Q: What does r2SCAN meta-GGA give for vanadium on the Ti site in a sheet of TiS₂I₂ (on 1 of 8 sublattice sites)?
A: The computed widest gap near the Fermi level is 1.052 eV and the computed gap between filled and empty levels is 1.052 eV.

Q: What does HSE06 hybrid DFT give for a neutral S interstitial (Sᵢ) in La₂GeS₅ (Pbam) (32-site supercell)?
A: The computed widest gap near the Fermi level is 0.627 eV and the computed gap between filled and empty levels is 0.627 eV.

Task: estimate the HISS result for Te on the Se site (Te_Se) (site 2 of 2) in ordered HgS₀.₇₅Se₀.₂₅ (P3m1) (on 1 of 6 sublattice sites).
Answer: computed widest gap near the Fermi level 0.373 eV and computed gap between filled and empty levels 0.373 eV

Q: What does r2SCAN+D3(BJ) give for a neutral Ta vacancy defect (Vac_Ta) in CsTaI₆ (C2/c) (32-site supercell) (remark: doubtful: the cell, or its vacuum, may be too small for this result)?
A: The computed widest gap near the Fermi level is 0.532 eV.

Q: What does GGA-PBEsol give for Li₃MnO₄ (Pmn2₁) (remark: doubtful)?
A: The computed widest gap near the Fermi level is 1.560 eV.

Q: What does optB88-vdW give for Mg2GeO4 (I41/amd)?
A: The computed widest gap near the Fermi level is 3.498 eV and the computed gap between filled and empty levels is 3.498 eV.
When Mg2GeO4 (spinel, Fd-3m) is measured, the optical gap is 5.1 eV (film, spectroscopic ellipsometry).

Task: estimate the GW (G0W0@r2SCAN) result for NbOBr₃ (P4̄2₁m).
Answer: computed widest gap near the Fermi level 3.756 eV and computed gap between filled and empty levels 3.756 eV

Task: estimate the DD-RSH-CAM result for Se on the I site (Se_I) (site 3 of 3) in CuInBrI₃ (P1) (on 1 of 15 sublattice sites) (remark: doubtful).
Answer: computed widest gap near the Fermi level 3.901 eV

Task: estimate the HSE06+D3(BJ) result for neutral O at an interstitial site (Oᵢ) in Hf₄SSeTe₆ (Pm) (24-site supercell).
Answer: computed widest gap near the Fermi level 0.325 eV and computed gap between filled and empty levels 0.325 eV

Q: What does r2SCAN meta-GGA give for a neutral O vacancy (1-fold site) in CdVO3 (Pnma) (40-atom cell)?
A: The computed widest gap near the Fermi level is 0.771 eV and the computed gap between filled and empty levels is 0.771 eV.

Task: estimate the HISS result for a sheet of LiCN4H2O.
Answer: computed widest gap near the Fermi level 6.105 eV and computed gap between filled and empty levels 6.105 eV

Task: estimate the HSE06 hybrid DFT result for ordered Cd₀.₁₂₅Zn₀.₈₇₅O (Pmm2).
Answer: computed widest gap near the Fermi level 2.099 eV and computed gap between filled and empty levels 2.099 eV

Q: What does HSE06 hybrid DFT give for a neutral S vacancy defect (Vac_S) (site 2 of 3) in SrYBS₄ (P2₁/m) (28-site supercell) (remark: doubtful)?
A: The computed widest gap near the Fermi level is 1.365 eV.

Q: What does HISS give for Ga on the Si site (Ga_Si) in beta-KSiH₃ (on 1 of 8 sublattice sites)?
A: The computed widest gap near the Fermi level is 1.643 eV, the computed gap between filled and empty levels is 1.643 eV, the net spin moment of the cell is 1 μB and the largest spin moment on one atom is 0.048 μB.

Task: estimate the HSE06 hybrid DFT result for a neutral O vacancy defect (Vac_O) (next to 2 Hf and 2 Zn) in Zn₄HfSnO₈ (P2/m) (28-site supercell).
Answer: computed widest gap near the Fermi level 2.504 eV and computed gap between filled and empty levels 2.504 eV

Q: What does HSE06 hybrid DFT give for neutral O at an interstitial site (Oᵢ) in Rb₂As₃ (Fmmm) (30-site supercell)?
A: The computed widest gap near the Fermi level is 0.594 eV and the computed gap between filled and empty levels is 0.594 eV.

Q: What does HSE06 hybrid DFT give for KGeF2Cl (P21/m)?
A: The computed widest gap near the Fermi level is 4.662 eV and the computed gap between filled and empty levels is 4.662 eV.

Q: What does HSE06 hybrid DFT give for In₂GaPSb₂ (I4̄m2)?
A: The computed widest gap near the Fermi level is 0.330 eV and the computed gap between filled and empty levels is 0.330 eV.

Task: estimate the r2SCANh result for a neutral Cs interstitial (Csᵢ) in CsCaN₃O₆ (R3) (44-site supercell).
Answer: computed widest gap near the Fermi level 3.243 eV, computed gap between filled and empty levels 0.000 eV, net spin moment of the cell 1 μB and largest spin moment on one atom 0.085 μB

Task: estimate the r2SCAN0 result for a neutral N vacancy defect (Vac_N) (next to 2 Al and 2 B) in AlBN₂ (P4̄m2) (32-site supercell) (remark: doubtful).
Answer: computed widest gap near the Fermi level 2.570 eV, net spin moment of the cell 0.000 μB and largest spin moment on one atom 0.000 μB

Q: What does r2SCAN meta-GGA give for As on the Te site (As_Te) (site 2 of 2) in Ge₆SSe₃Te₂ (P1) (on 1 of 8 sublattice sites) (remark: doubtful: it relaxed to a cell whose proportions differ from the given one's by over 8%)?
A: The computed widest gap near the Fermi level is 0.309 eV and the computed gap between filled and empty levels is 0.000 eV.

Task: estimate the HSE06 hybrid DFT result for Pb6SSe2Te3 (P1).
Answer: computed widest gap near the Fermi level 0.806 eV and computed gap between filled and empty levels 0.806 eV

Q: What does r2SCAN+D3(BJ)-ATM give for Ru substituting for Ta in M'-YTaO4 (P2/c) (1 in 4)?
A: The computed widest gap near the Fermi level is 1.242 eV and the computed gap between filled and empty levels is 1.242 eV.
Experiment gives YTaO4 (P2/c) an optical gap of 5.1 eV (at an unstated temperature, from absorption and luminescence, on a powder).

Task: estimate the HSE06 hybrid DFT result for neutral Pt on the La site (Pt_La) in La₂NiPtO₆ (C2/m) (30-site supercell) (remark: not the ground state; doubtful).
Answer: computed widest gap near the Fermi level 1.789 eV, computed gap between filled and empty levels 1.789 eV and net spin moment of the cell 7 μB

Task: estimate the HSE06 hybrid DFT result for Ga on the C site (Ga_C) in Sr₂CN₂ClBr (Cm) (12.5% Ga substitution).
Answer: computed widest gap near the Fermi level 2.970 eV, computed gap between filled and empty levels 1.755 eV, net spin moment of the cell 1 μB and largest spin moment on one atom 0.607 μB

Task: estimate the HSE06 hybrid DFT result for H₃CuZnO₃Cl (P2₁/m).
Answer: computed widest gap near the Fermi level 3.827 eV, computed gap between filled and empty levels 3.827 eV and largest spin moment on one atom 0.765 μB

Q: What does r2SCAN+rVV10 give for zircon (ZrSiO₄)?
A: The computed widest gap near the Fermi level is 5.219 eV and the computed gap between filled and empty levels is 5.219 eV.
Measurements on it find a band gap of 6.5 eV (body-centred tetragonal, approximate experimental value).

Q: What does optB88-vdW give for Ca on the Mg site (Ca_Mg) in MgP₂ (P4₃2₁2) (on 1 of 16 sublattice sites)?
A: The computed widest gap near the Fermi level is 1.378 eV and the computed gap between filled and empty levels is 1.378 eV.

Task: estimate the evGW0@r2SCAN result for In₈Te₂Se₃S₃ (Pm).
Answer: computed widest gap near the Fermi level 1.329 eV and computed gap between filled and empty levels 1.329 eV

Q: What does HSEsol give for neutral Ge on the P site (Ge_P) in NaGeP (P3m1) (72-site supercell)?
A: The computed widest gap near the Fermi level is 0.535 eV, the net spin moment of the cell is 1 μB and the largest spin moment on one atom is 0.135 μB.

Task: estimate the HSE06 hybrid DFT result for Cr on the Si site (Cr_Si) in MgSiO₃ post-perovskite (25% Cr substitution).
Answer: computed widest gap near the Fermi level 2.459 eV, computed gap between filled and empty levels 2.459 eV, net spin moment of the cell 2 μB and largest spin moment on one atom 1.805 μB
When undoped MgSiO3 (enstatite, Pbca) is measured, the band gap is 8.8 eV (300 K, normal-incidence specular reflectance).

Q: What does HSE06 hybrid DFT give for S on the O site (S_O) (next to 2 Bi) in Bi₆MoO₁₂ (R3̄) (8.33% S substitution)?
A: The computed widest gap near the Fermi level is 2.717 eV and the computed gap between filled and empty levels is 2.717 eV.